Calculated properties

DFT (r2SCAN) run on AlBAs2 (P-4m2) (remark: doubtful) finished: electron band mass = 0.21 m0
rSCAN run on β-cristobalite silicon dioxide (I-42d), (001) plane strained biaxially by +1% finished: V/N = 15.1 Å³/atom; vs experiment: unstrained SiO2 (P3221): volume 13.03 Å³/atom (diffraction)
LAK run on hexagonal niobium diboride finished: V/N = 9.4 Å³/atom
DFT (PBEsol) run on layered LiRhO2, (0001) plane strained biaxially by -2% finished: incompressibility = 143 GPa
DFT (PBEsol) run on D022 titanium trialuminide finished: incompressibility = 111 GPa; vs experiment: bulk modulus 97 GPa (ultrasonic pulse echo)
DFT (r2SCAN) run on PbAs2O6 (P-31m) finished: V/N = 12.7 Å³/atom
vdW-DF-C09 run on lanthanum scandate (P-6m2) finished: min. optical phonon freq. at Γ (imag. as negative) = 114.4 cm⁻¹
DFT (PBEsol) run on lutetium monosulfide (Fm-3m), at the lattice parameters of LaS finished: electronic DOS in a window of about ±0.2 eV centered on the Fermi energy = 0.601 states/eV per atom, ⟨v_F⟩ = 6.902 10⁵ m/s, elastic stiffness coefficient c11 = 41.45 GPa, elastic stiffness coefficient c12 = 9.13 GPa, elastic stiffness coefficient c44 = 6.07 GPa, isotropically averaged Drude plasma energy = 5.929 eV
DFT (PBE) run on BAl2As3 (P3m1) finished: E_form = -0.13 eV per atom
AM05 run on ScAlN2 (R-3m), (0001) plane strained biaxially by -0.8% finished: strain energy E_s = 2.415 meV/atom, mean in-plane normal stress in the tension-positive convention = -4.665 GPa
LDA (VWN) run on HfWVC2 (R3m) finished: electronic DOS in a window of about ±0.2 eV centered on the Fermi energy = 0.324 states/eV per atom
HSE06@PBE run on GaAlN2 (P4/mmm) finished: calculated energy band gap = 2.35 eV
MACE-MPA-0 (machine-learned potential) run on Ru2Ti3 (I4/mmm) finished: min. optical phonon freq. at Γ (imag. as negative) = 120.2 cm⁻¹
GLLB-SC run on SnSi7 (I-42m) finished: calculated energy band gap = 0.81 eV
DFT (PBEsol) run on zincblende lithium iodide finished: Voigt–Reuss–Hill shear modulus = 4.62 GPa, Young's modulus E in the Hill approximation = 12.66 GPa, energy relative to the rock-salt phase = 11.41 meV/atom, Poisson's ratio from the Hill-averaged bulk and shear moduli = 0.369, v_L (polycrystal) = 2.521 km/s; vs experiment: LiI (Fm-3m): longitudinal speed of sound 2.85 km/s (298 K); LiI (NaCl structure, Fm-3m): Young's modulus 27.45 GPa (polycrystal, 298 K, Voigt-Reuss-Hill average of single-crystal constants, from single-crystal elastic constants); LiI (rock salt, Fm-3m): shear modulus 10.89 GPa (single crystal, 295 K, Hill average of single-crystal constants, ultrasonic pulse), Poisson's ratio 0.261 (single crystal, 295 K, Hill average of single-crystal constants, ultrasonic pulse)
DFT (PBEsol) run on PbFCl-type SrFBr finished: incompressibility = 46 GPa; vs experiment: bulk modulus 52 GPa
HSE06@PBE run on Cs2GeCl6 (Fm-3m) finished: calculated min. direct gap = 3.517 eV
PET-OMAD-S (machine-learned potential) run on GaBP2 (P-4m2) finished: incompressibility = 115 GPa
DFT (PBEsol) run on InGaP2 (P4/mmm) finished: V/N = 18.6 Å³/atom
DFT (PBEsol) run on arsenopyrite (iron sulfarsenide) finished: a-axis length = 5.661 Å, b-axis length = 5.593 Å, unit-cell parameter c = 5.684 Å, calculated density = 6.491 g/cm^3, mean nearest-neighbour (NN) spacing = 2.224 Å, β angle of the conventional unit cell = 112.2 °; vs experiment: a = 5.761, b = 5.684, c = 5.767 Å (single crystal, 298 K, single-crystal X-ray diffraction, on the paper's own axes), density 6.07 g/cm³ (arsenopyrite)
PET-OMat-S (machine-learned potential) run on B2 TiRu (Pm-3m), (110) plane strained biaxially by +1% finished: strain energy E_s = 3.283 meV/atom, mean in-plane normal stress in the tension-positive convention = 3.521 GPa
hybrid DFT (HSE06) run on LuPdSb (F-43m), on the lattice of LuNiSb finished: calculated min. direct gap = 1.648 eV
DFT (r2SCAN) run on HfMoTi2N4 (I-4m2) finished: min. optical phonon freq. at Γ (imag. as negative) = -114.6 cm⁻¹
PET-OMat-S (machine-learned potential) run on cubic barium fluoride, -3% biaxial strain in (111), no Poisson relaxation finished: strain energy E_s = 15.82 meV/atom, mean in-plane normal stress in the tension-positive convention = -4.354 GPa
DFT (r2SCAN) run on TlYTe2 (R-3m) finished: electron band mass = 0.57 m0
PBEsol on HSE06 bands + spin-orbit coupling run on TiSiC2 (P-4m2) (remark: doubtful) finished: mean mobility of electrons over crystal directions at 300 K = 739.7 cm2/V·s, μ_n (⊥ c, T = 300 K) = 459.9 cm2/V·s, average electron mobility in the strained plane at 300 K = 879.5 cm2/V·s, electron mobility μ_e normal to the strain plane at 300 K = 459.9 cm2/V·s
DFT (PBEsol) run on hexagonal titanium diboride (remark: without LO-TO splitting) finished: top zone-centre optical mode = 901 cm⁻¹
MEAM (force field) run on wurtzite aluminum nitride, (0001) plane strained biaxially by -2% finished: strain energy E_s = 9.765 meV/atom, mean in-plane normal stress in the tension-positive convention = -7.745 GPa
DFT (PBEsol) run on AuIn2 (Fm-3m), (001) plane strained biaxially by +0.8% finished: phonon-limited basal-plane resistivity at 300 K = 7.799 μΩ·cm, c-axis ρ_e-ph at 300 K = 8.154 μΩ·cm, λ = 0.400, 300 K electron mean free path = 15.06 nm; vs experiment: unstrained AuIn2 (Fm-3m): resistivity 6.3 μΩ cm (273 K)
SevenNet-0 (machine-learned potential) run on BeZnS2 (P3m1) finished: min. optical phonon freq. at Γ (imag. as negative) = 113.0 cm⁻¹
PET-OMAD-S (machine-learned potential) run on AgSn (P-3m1) (remark: without LO-TO splitting) finished: top zone-centre optical mode = 151 cm⁻¹
PET-OMat-S (machine-learned potential) run on La2Se3 (P-3m1) finished: lattice thermal conductivity at 300 K, averaged over x, y and z = 1.044 W/(m·K), κ_L perpendicular to c at 300 K = 0.899 W/(m·K), lattice thermal conductivity κ_L along c at 300 K = 1.333 W/(m·K), average κ_L at 300 K (isotopically pure) = 1.048 W/(m·K)